DFT results

Q: What does DFT (r2SCAN) give for Al7Sr6O16 in I-43d, #220?
A: The formation energy is -3.25 eV per atom.

Q: What does DFT (r2SCAN) give for NiV3 in Pm-3n, #223?
A: The formation energy is -0.17 eV per atom.

Q: What does DFT (r2SCAN) give for Pt7VCa2P3 in I-4m2, #119?
A: The formation energy is -0.94 eV per atom.

Task: estimate the DFT (r2SCAN) result for AgHgPO4 in Fdd2.
Answer: formation energy -1.41 eV per atom

Q: What does DFT (r2SCAN) give for Ru2ZrLu in Fm-3m, #225?
A: The formation energy is -0.63 eV per atom.

Q: What does r²SCAN+rVV10 give for Bi2La3Te in Immm, #71?
A: The formation energy is -1.51 eV per atom.

Q: What does DFT (r2SCAN) give for HfCrSi in Pnma?
A: The formation energy is -0.60 eV per atom.

Task: estimate the r²SCAN+rVV10 result for Zn2Eu2P3 in C2/m, #12.
Answer: formation energy -1.02 eV per atom

Q: What does hybrid DFT (HSE06) give for SnFeNaO4 in Pmc21, #26?
A: The formation energy is -1.72 eV per atom.

Q: What does DFT (r2SCAN) give for Ga2CdSe2S2 in C2, #5?
A: The formation energy is -0.80 eV per atom.

Q: What does r²SCAN+rVV10 give for InZn2AgPo4 in I-42m, #121?
A: The formation energy is -0.20 eV per atom.

Q: What does DFT (PBEsol) give for potassium tetraperoxotantalate(V) in I-42m, #121?
A: The formation energy is -1.49 eV per atom.

Q: What does DFT (r2SCAN) give for Zn4SeS3 in R3m?
A: The formation energy is -0.94 eV per atom.

Task: estimate the DFT (r2SCAN) result for Pt31IrS32 in Immm.
Answer: formation energy -0.53 eV per atom

Q: What does DFT (r2SCAN) give for Nd63Sr in Fm-3m, #225?
A: The formation energy is 0.02 eV per atom.

Task: estimate the r²SCAN+rVV10 result for ZnBaOTe in Cmcm, #63.
Answer: formation energy -1.82 eV per atom

Task: estimate the hybrid DFT (HSE06) result for ZnCa2N2 in I4/mmm, #139.
Answer: formation energy -0.67 eV per atom
Experimentally, it has a formation enthalpy of -379 kJ/mol (298 K, calorimetry).

Task: estimate the hybrid DFT (HSE06) result for AgCuHgSnTe4 in I-4.
Answer: formation energy -0.26 eV per atom

Q: What does r²SCANh give for marcasite-type ruthenium diantimonide?
A: The formation energy is -0.37 eV per atom.
Experiment gives RuSb2 (Pnnm) a formation enthalpy of -50.39 kJ/mol, or -0.1741 eV/atom (powder, high-temperature direct synthesis calorimetry).

Task: estimate the optB86b-vdW result for W3Te2 in I4/mmm, #139.
Answer: formation energy 0.30 eV per atom

Task: estimate the DFT (r2SCAN) result for CoNbO4 in C2/m.
Answer: formation energy -2.20 eV per atom

Q: What does r²SCAN+U give for KMnO2 in C2/m?
A: The formation energy is -1.94 eV per atom.

Task: estimate the DFT (r2SCAN) result for ScMg2O3 in Immm, #71.
Answer: formation energy -2.87 eV per atom

Task: estimate the DFT (PBEsol) result for Hf2CAs in P63/mmc, #194.
Answer: formation energy -1.03 eV per atom